Simulation summary

1. CsGaS3 (#14): HSE06 computed direct band gap 3.72 eV; vs observed: band gap 2.78 eV (powder, optical absorption edge)
2. CrTcCl6 (#148): r2SCAN+rVV10 volume per atom 20.6 Å³/atom
3. GdNiZnGa3 (#63): r2SCAN+rVV10 volume per atom 16.5 Å³/atom
4. Mg2NBr (#129): r2SCAN volume per atom 17.7 Å³/atom
5. KLaBiFeO6 (#4): r2SCAN+U net spin moment 0.00 μB/atom
6. Ti2ReO6 (#136): r2SCAN crystal density 6.59 g/cc, formation energy with respect to competing phases 104 meV atom⁻¹, cohesive energy 6.43 eV/atom, electronic density of states at the Fermi level N(E_F) 0.15 per eV per atom
7. Li6CCl2 (Immm): r2SCAN modulus of rigidity (G) 19 GPa, Young modulus 47 GPa
8. Rb5Nb4VO15 (#1): r2SCAN+rVV10 formation energy with respect to competing phases 36 meV atom⁻¹